RbK2InCl4 [P2/m], +1.5% biaxial strain in the (001) plane by GGA-PBEsol => lowest zone-centre optic mode frequency (negative when imaginary) 30.34 cm^-1, relative permittivity εr (electronic contribution, averaged over directions) 2.906, n∞ (orientational average) 1.705
L10 NiFe, under uniaxial strain of +1.5% in the [100] direction by r2SCAN+SOC => electronic DOS in a window of about ±0.2 eV centered on the Fermi energy 0.655 states/eV per atom, largest single-site spin moment (m_max) 2.941 μB, largest orbital moment magnitude on any atom 0.048 μB [expt.: unstrained Fe0.5Ni0.5 (alloy, Fm-3m): ordered moment 2.6 μB (for Fe, neutron diffraction and magnetometry)]
Mn2AlSi [Immm, no. 71] by DFT-LDA => net magnetization 0.92 μB/atom
AgInTe2 [P-4m2, no. 115] by r²SCAN => GH 14.11 GPa, VRH-averaged elastic modulus E 38.08 GPa, ΔE relative to I-42d 10.92 meV atom⁻¹, Voigt-Reuss-Hill Poisson ratio ν_VRH 0.349, aggregate compressional wave velocity VP 3.232 km s⁻¹ [expt.: AgInTe2 (diamond-like, I-42d): longitudinal speed of sound 3.159 km/s (ceramic, ultrasonic resonance interference)]
In2BiSbSe4 [P2/m, no. 10], (001) in-plane biaxial strain of +1.6%, no out-of-plane cell relaxation by r²SCAN => mean in-plane stress σ∥ (positive = tensile) 1.539 GPa
MgZn4Se2Te3 [R3m], +1% uniaxial strain along [1-100] by r²SCAN (remark: without LO-TO splitting) => highest phonon wavenumber at q = 0 (without LO–TO splitting) 302 cm^-1
Ta2W2MoN5 [P3m1, no. 156] by r²SCAN => V/N 10.4 Å^3/atom
TlPS3 [Immm, no. 71] by PET-OMAD-S (machine-learned potential) => formation energy from the elements -0.33 eV per atom
HfZrCS [P63mc] by PET-MAD-S 1.6 (machine-learned potential) => lowest zone-centre optic mode frequency (negative when imaginary) 76.65 cm^-1
Bi2Ge2O7 [C2/m], at 12 GPa by r²SCAN => static dielectric constant ε0 21.7
CdHg4Se3Te2 [Imm2], +1.6% biaxial strain in the (001) plane, other dimensions held by Stillinger-Weber (force field) => energy relative to the unstrained structure 4.892 meV atom⁻¹, mean in-plane stress σ∥ (positive = tensile) 1.577 GPa
As2O3 [P31c, no. 159], external pressure of 10 GPa by r²SCAN => lattice parameter a 7.171 Å, unit-cell edge length c 5.360 Å, theoretical density 5.505 g/cm^3, volume change -22.69 % [expt.: As2O3 (arsenolite, Fd-3m) at ambient pressure: density 3.87 g/cm³ (298 K, X-ray density)]
In3GaP4 [P-43m] by GGA-PBEsol => theoretical min. direct gap 0.767 eV [expt.: In0.75Ga0.25P (P63mc): band gap 1.6 eV (nanostructure, 10 K, photoluminescence assigned to band-to-band emission)]
CaAl2S4 [P-42m, no. 111] by DFT-LDA => lowest zone-centre optic mode frequency (negative when imaginary) 91.58 cm^-1
RhAl2In [I-4m2] by GGA-PBEsol => lowest zone-centre optic mode frequency (negative when imaginary) 82.59 cm^-1
NbIr2Al [Fm-3m, no. 225] by PET-MAD-S 1.6 (machine-learned potential) => lowest zone-centre optic mode frequency (negative when imaginary) -66.07 cm^-1
Zr2TaVN4 [P3m1, no. 156] by HSE (remark: doubtful: it includes the strain energy of another functional's geometry) => formation energy from the elements -1.37 eV per atom
Be2Zn3CdSe2Te4 [C2, no. 5] by vdW-DF2 => average electron effective mass 0.09 m_0
La2AlSi2 [Immm] by r²SCAN => formation energy from the elements -0.69 eV per atom
Ca2MgSbAs [Cmc21, no. 36] by GGA-PBEsol => V/N 26.3 Å^3/atom
KNa2Sb [Fm-3m, no. 225], ε_biax = +0.8% in the (001) plane by PET-MAD-S 1.6 (machine-learned potential) => energy relative to the unstrained structure 0.358 meV atom⁻¹, mean in-plane stress σ∥ (positive = tensile) 0.271 GPa
Na3TeF [Pm-3m, no. 221], ε_biax = -2.4% in the (001) plane by GGA-PBEsol (remark: without LO-TO splitting) => highest phonon wavenumber at q = 0 (without LO–TO splitting) 296 cm^-1
Mg2Hg2ZnS5 [R3m, no. 160] by r2SCAN+rVV10 => V/N 23.1 Å^3/atom
MnFe3 [P63/mmc, no. 194] by r²SCAN (remark: without LO-TO splitting) => highest phonon wavenumber at q = 0 (without LO–TO splitting) 294 cm^-1
Co2RhNi3Mg6 [Immm, no. 71] by GGA-PBEsol => electronic DOS in a window of about ±0.4 eV centered on the Fermi energy 0.914 states/eV per atom
Al3InN4 [P-43m, no. 215] by r²SCAN => V/N 11.6 Å^3/atom
TaVPt6 [Cmmm, no. 65], ε_biax = +0.8% in the (001) plane by PBEsol+DMFT => largest long-lived d-shell local moment in the paramagnetic state 0.738 μB, maximum equal-time d-shell moment 2.016 μB, QP mass enhancement 1.362
Rb2YGaBr6 [R-3, no. 148] by vdW-DF3-opt1 => V/N 34.9 Å^3/atom
Ti4AuAg [P4/mmm] by MACE-MPA-0 (machine-learned potential) (remark: without LO-TO splitting) => highest phonon wavenumber at q = 0 (without LO–TO splitting) 285 cm^-1
CaCo3ZnAl [P2/m, no. 10] by PET-OMat-S (machine-learned potential) => V/N 15.3 Å^3/atom
CuPdP [F-43m] by HSE12s => bulk modulus B0 140 GPa
Cu2HfP2 [P-3m1, no. 164] by PET-MAD-S 1.6 (machine-learned potential) => formation energy from the elements -0.71 eV per atom